Computed values

With LAK, we obtain for O5Ta2 [#65] a computed smallest direct gap of 3.530 eV. Experiment gives O5Ta2 (Amm2) a band gap of 4.0 eV (powder, diffuse reflectance). With GGA-PBE, we obtain for a (0 1 0)-oriented surface of Ga-I (film 11.7 angstroms in thickness) a surface energy of 0.80 J/m2. In the lab, Ga (Cmce) shows a mean surface energy of 0.77 J/m² (293 K). With SevenNet-l3i5 (machine-learned potential), we obtain for In5GaPSb5 [Cm] an energy of formation of -0.13 eV/atom. With B3LYP, we obtain for N substituting for O in normal spinel Zn2SnO4 [Fd-3m] (12.5% N) a computed gap between filled and empty levels of 0.000 eV, a net spin moment of the cell of 1 μB and a largest spin moment on one atom of 0.569 μB. With GGA-PBEsol, we obtain for a thin (100)-oriented layer of Au2CuPt3 (~9 Å thick, indexed on the ordered crystal's axes, outermost Au replaced by Ni) (remark: doubtful) a density of states within about 0.2 eV of the Fermi level of 1.222 states/eV per atom. With SevenNet-0 (machine-learned potential), we obtain for a (0 0 1)-oriented surface of GeNiRuSi [#11] (film 6.5 angstroms in thickness) a surface energy of 1.02 J/m2. With GGA-PBEsol, we obtain for a substitutional gallium impurity at the silicon site in β-N4Si3 [#176] (1 of 12 replaced) (remark: doubtful) a net spin moment of the cell of 0.331 μB and a largest spin moment on one atom of 0.117 μB. With r²SCAN, we obtain for Al substituting for Sn (site 2 of 6) in Sn6C5Ge [P3m1] (1 in 18) a lattice constant a of 3.634 Å, a lattice constant c of 18.34 Å, a mean distance from the doped site to its nearest neighbour of 1.941 Å and a change in volume per atom of -1.739 %. With GGA-PBE, we obtain for the (010) surface of NbPt2 [Immm] (4.0 Å film) a mean distance to the nearest neighbour of 2.656 Å, a distance between the film's outermost nuclei of 2.801 Å and a shortest distance between two atoms of 2.656 Å. With r²SCAN, we obtain for the (110) surface of SrMgSe2 [P4/mmm] (8.9 Å film) a computed smallest direct gap of 1.518 eV. Calculations on P3Ru3ScZr2 [#38] with GGA-PBE yield a density of 7.535 g/cm³, a mean distance to the nearest neighbour of 2.545 Å, a lattice constant a of 3.752 Å, a lattice constant b of 11.31 Å, a lattice constant c of 6.478 Å and a mean distance from Sc to its 11 nearest neighbours of 2.847 Å. With GGA-PBE, we obtain for PtPdSi [I-4m2] a bulk modulus of 182 GPa. Calculations on Ag10P2S8I3Cl [Cm] with GGA-PBE yield a volume of 24.2 Å³/atom. With HSE, we obtain for a (110) film of CaTe (about 9 Å thick, with Zn for the outermost Ca) (remark: doubtful: the step to a band edge, which was taken from another method's bands, may not hold here) a computed smallest direct gap of 0.971 eV. With GGA-PBE, we obtain for Co6Pd [C2/m] a net moment of 1.53 μB/atom. Calculations on the (110) surface of CoNi3B2 [Fmm2] (5.4 Å film) with GGA-PBEsol yield a surface energy of 2.84 J/m2. With GGA-PBEsol, we obtain for a neutral S vacancy (next to 4 Mg and 2 Zn) in Mg3Zn2S5 [I4/mmm] (50-atom cell) a mean outward shift of the defect site's first shell of neighbours of 0.114 Å and a largest shift of a host atom of 0.120 Å. With MACE-MPA-0+D3(BJ) (machine-learned potential), we obtain for a (11-20)-oriented surface of Al2As5Ga3 [#160] (film 4.1 angstroms in thickness) a surface energy of 0.81 J/m2. Calculations on a (0 1 0)-oriented surface of HfSi2Ti [#11] (film 7.4 angstroms in thickness) with GGA-PBE yield a work function of 3.80 eV. Calculations on a (1 0 0)-oriented surface of B2CoNi [#12] (film 7.2 angstroms in thickness) with GGA-PBE (remark: doubtful: it includes the strain energy of another functional's geometry) yield a surface energy of 2.16 J/m2. Calculations on a (11-20)-oriented surface of Pb2SSe [#156] (film 10.1 angstroms in thickness) with GGA-PBEsol yield a computed band gap of 1.39 eV. In the lab, bulk PbS0.5Se0.5 (alloy, Fm-3m) shows a band gap of 0.33 eV (300 K). Calculations on GeSiN2S [Cm] with MACE-MPA-0 (machine-learned potential) yield a volume of 15.0 Å³/atom. With HSE06@PBE, we obtain for a (11-20)-oriented surface of Al2InP3 [#156] (film 6.0 angstroms in thickness) an ionization energy of 6.01 eV. With MS2, we obtain for N substituting for O (next to 2 Ge and 1 Sn) in ZrSnGeSiO8 [Pm] (12.5% N) a net spin moment of the cell of 1 μB and a largest spin moment on one atom of 0.604 μB.